First-principles data

With hybrid DFT (HSE06), we obtain for YIr2Zn in R3m a calculated band gap Eg of 0.00 eV.
With hybrid DFT (HSE06), we obtain for hcp Rh (4 GPa) a calculated band gap Eg of 0.00 eV. When Rh (phase not stated) at ambient pressure is measured, the band gap is 0 eV (a metal, no gap).
With DFT (r2SCAN), we obtain for Hg₃ZnS₂Te₂ in Pmm2, no. 25 (biaxially strained by -2.4% in the (001) plane) a calculated band gap Eg of 0.00 eV.
Calculations on BaPd₂Zn in R3̄m, no. 166 with DFT (r2SCAN) yield a calculated band gap Eg of 0.00 eV.
With hybrid DFT (HSE06), we obtain for CaGa₄P₄S in R3m, no. 160 a calculated band gap Eg of 1.75 eV.
With DFT (r2SCAN), we obtain for NaAgSe in F4̄3m, no. 216 a calculated band gap Eg of 0.53 eV.
With rVV10, we obtain for montroydite (HgO) in Pnma a calculated band gap Eg of 1.03 eV. When HgO (Pnma) is measured, the band gap is 2.2 eV (at an unstated temperature).
Calculations on Pt₃Pd₅ in R3̄m, no. 166 with hybrid DFT (HSE06) yield a calculated band gap Eg of 0.00 eV.